First-principles data

Crystal & Symmetry & Case & Theory & Remark & Result & measured \\
\hline
Sn5Si6 & C2/c & at 6 GPa & DFT-PBE & - & density of electronic states g(E) within roughly 0.4 eV on either side of the Fermi level 0.448 states/eV per atom & - \\
barium carbonate & R3m, No. 160 & - & DFT-PBE & - & lattice parameter along the a axis 5.395 angstrom; lattice parameter c 9.444 angstrom; theoretical density 4.130 g/cc; mean distance to the closest neighbouring atom 1.595 angstrom & BaCO3 (Pnma): density = 4.3 g/cm³ (synthetic) \\
Ta$_2$W & Fmmm, No. 69 & - & DFT-PBEsol & - & maximum first-shell bond length around tungsten 2.813 angstrom & - \\
Mn3Al & Fm-3m & - & DFT-PBE & not the ground state & volume per atom 11.7 Å^3/atom & - \\
NaI & Fm-3m & - & GLLB-SC & - & effective mass of electrons 0.31 m₀ & - \\
TaMo$_5$ & Cmmm, No. 65 & -1% biaxial strain in the (001) plane & EAM (force field) & - & volume per atom 15.8 Å^3/atom & - \\
HfO2 & Pca21 & - & CHGNet 0.3.0 (machine-learned potential) & - & volume per atom 11.3 Å^3/atom & HfO2 (P21/c): volume = 11.53 Å³/atom (diffraction) \\
InGa$_2$AsSb$_2$ & I$\bar{4}$m2, No. 119 & +0.5% uniaxial strain along [100] & optB86b-vdW & - & calculated bandgap energy 0.00 eV & - \\
WMoS$_2$Se$_2$ & Cm, No. 8 & - & HSE06@PBE & - & calculated bandgap energy 1.22 eV & WMoS2Se2 (alloy, P63/mmc): optical gap = 1.74 eV (nanostructure, UV-Vis absorbance) \\
NbVMoO$_8$ & Cm, No. 8 & +2% uniaxial strain along [001] & DFT (r2SCAN) & - & volume per atom 13.6 Å^3/atom & - \\
NaMoC$_3$ & Pm$\bar{3}$m, No. 221 & - & PET-MAD-S 1.6 (machine-learned potential) & - & isotropic shear modulus μ (Hill approximation) 48.69 GPa; Hill-averaged Young's modulus 131.0 GPa; c$_{11}$ 402.4 GPa; c$_{12}$ 10.55 GPa; c$_{44}$ 8.57 GPa; Voigt-Reuss-Hill Poisson ratio ν$_{VRH}$ 0.345 & - \\
hcp thulium & P6$_3$/mmc, No. 194 & -1% uniaxial strain along [11-20] & DFT-PBEsol & - & lattice parameter c 5.771 angstrom; theoretical density 9.076 g/cc; mean distance to the closest neighbouring atom 3.485 angstrom; minimum first-shell distance around Tm 3.485 angstrom; maximum first-shell bond length around thulium 3.537 angstrom; average strain perpendicular to the loading direction 0.520 % & unstrained Tm (P63/mmc): a = 3.538, c = 5.555 Å, density = 9.33 g/cm³ (298 K, X-ray density) \\